First-principles data

ordered Mg₀.₂₅Zn₀.₇₅O(010) surface (Cm, No. 8), 8.2 Å slab / PET-OMAD-S+D3(BJ) (machine-learned potential) / specific surface energy: 1.48 J m⁻²
zincblende AlAs(110) surface (F-43m, No. 216), 4.0 Å slab / HSEsol / CBM depth below vacuum: 3.53 eV [experimental value: AlAs (F-43m): electron affinity = 3.5 eV (approximate value)]
Ti5RuAl10 (P4mm), Hf substituting for Ti (site 3 of 5), 10% Hf / DFT (PBEsol) / DOS near EF (about ±0.4 eV): 0.526 states/eV per atom
CuMnSb (I-4m2, No. 119), Bi_{Sb}, substituted fraction x = 1/8 / PET-OMat-S (machine-learned potential) (remark: doubtful) / substitutional energy: 0.59 eV
zincblende AlN(110) surface, 4.7 Å slab / DFT (PBE) / CBM depth below vacuum: 3.58 eV [experimental value: AlN (P63mc): electron affinity = 1.9 eV]
α-Ga₂O₃(0001) surface, 4.5 Å slab / DFT (PBEsol) / calculated energy gap: 2.42 eV [experimental value: bulk Ga2O3 (α, corundum, R-3c): band gap = 5.1 eV]
ordered In₀.₅Ga₀.₅As₀.₅Sb₀.₅(11-20) surface (R3m, No. 160), 4.4 Å slab / PBEsol+D3 / CBM depth below vacuum: 3.64 eV
BN (Fmm2) / r²SCAN+rVV10 / calculated Eg^dir: 5.149 eV [experimental value: BN (hexagonal (h-BN), P63/mmc): smallest direct gap = 6.4 eV (film, 300 K, photocurrent spectroscopy)]
Ti₅Ge₃ (P6₃/mcm, No. 193), Cᵢ×, 32-atom simulation cell / DFT (PBEsol) / DOS near EF (about ±0.4 eV): 0.702 states/eV per atom
ordered Cd₀.₂Hg₀.₂Zn₀.₆S(11-20) surface (R3m, No. 160), 3.9 Å slab / DFT (PBE) / E_vac − E_VBM: 5.99 eV
Ag₃O₄(010) surface (P2₁/c, No. 14), 13.8 Å slab / DFT (PBEsol) / WF: 6.14 eV
Cd₃SeS₂ (Imm2, No. 44) / DFT-LDA / atomic volume: 25.4 Å3/atom
zincblende GaN(110) surface, 6.4 Å slab / PBE0@PBE / CBM depth below vacuum: 3.56 eV [experimental value: GaN (P63mc): electron affinity = 4.1 eV (n-type)]
Ti2TaMo3 (Cmmm), (010) surface, 4.6 Å film / PET-OMAD-S (machine-learned potential) / specific surface energy: 2.34 J m⁻²
Ti6Mo6Al23Ga (Imm2) / SCAN / DOS near EF (about ±0.4 eV): 0.574 states/eV per atom
HfTiN(010) surface (Cmmm, No. 65), 11.3 Å slab / DFT (PBE) / WF: 3.58 eV
Ta₃GeSi₅ (C2, No. 5) / DFT (PBE) / shortest interatomic distance: 2.550 angstrom
nisbite (NiSb₂), (010) face, 9.4 Å slab / DFT (PBEsol) / DOS near EF (about ±0.2 eV): 0.515 states/eV per atom
Cu(311) surface (Fm-3m, No. 225), 7.5 Å slab / DFT (PBEsol) / ⟨dNN⟩: 2.454 angstrom / z_max − z_min of the slab's atomic positions: 6.238 angstrom / shortest interatomic distance: 2.441 angstrom
Ni₃AgIn₈ (P422, No. 89) / SevenNet-0 (machine-learned potential) / atomic volume: 20.2 Å3/atom
Ti₂CN (Pmmn, No. 59) / optB88-vdW / DOS near EF (about ±0.4 eV): 0.306 states/eV per atom
TaRuN(100) surface (P4/nmm, No. 129), 6.0 Å slab / DFT (PBE) / DOS near EF (about ±0.2 eV): 0.776 states/eV per atom
ordered Ta₀.₅Nb₀.₅N (P-6m2, No. 187) / PET-OMat-S (machine-learned potential) (remark: without LO-TO splitting) / highest optical phonon frequency at Γ: 623 cm-1
CuO, Bi_{Cu} in a sheet, doped with 25% bismuth / DFT (PBE) / DOS near EF (about ±0.4 eV): 0.370 states/eV per atom
VSnS3Se (Cm), sheet, 1 layer / SevenNet-l3i5 (machine-learned potential) (remark: doubtful: it includes the strain energy of another functional's geometry) / formation energy per atom: -0.52 eV atom⁻¹
ordered Hf₀.₅Ti₀.₅S₂(010) surface (Pc, No. 7), 12.4 Å slab / r2SCAN meta-GGA / ⟨dNN⟩: 2.389 angstrom / z_max − z_min of the slab's atomic positions: 12.15 angstrom / shortest interatomic distance: 2.297 angstrom
Ge₂Bi₂Te₅ (Cm, No. 8) / PET-OMAD-S (machine-learned potential) / maximum zone-centre vibrational frequency of the computational cell: 160.2 cm-1
AlH₃ (R-3c, No. 167) / HSE06@PBE / calculated energy gap: 3.25 eV [experimental value: optical gap = 3.72 eV (powder, UV-vis diffuse reflectance absorption edge)]
hexagonal TaSi₂(0001) surface, 10.9 Å slab / DFT-LDA / WF: 4.41 eV [experimental value: TaSi2 (P6222): work function = 4.71 eV (298 K)]
ordered Mg₀.₂Zn₀.₈S₀.₂Se₀.₈(11-20) surface (R3m, No. 160), 8.1 Å slab / DFT (PBE) / specific surface energy: 0.32 J m⁻²
Cr (Im-3m), (111) surface, 11.4 Å film / r2SCAN meta-GGA / specific surface energy: 3.78 J m⁻² [experimental value: Cr (Im-3m): mean surface energy = 2.3 J/m² (solid-vapor, at the melting point)]
ordered Hf₀.₅Zr₀.₅C(110) surface (P4/mmm, No. 123), 9.4 Å slab / PET-OMAD-S (machine-learned potential) / specific surface energy: 1.87 J m⁻²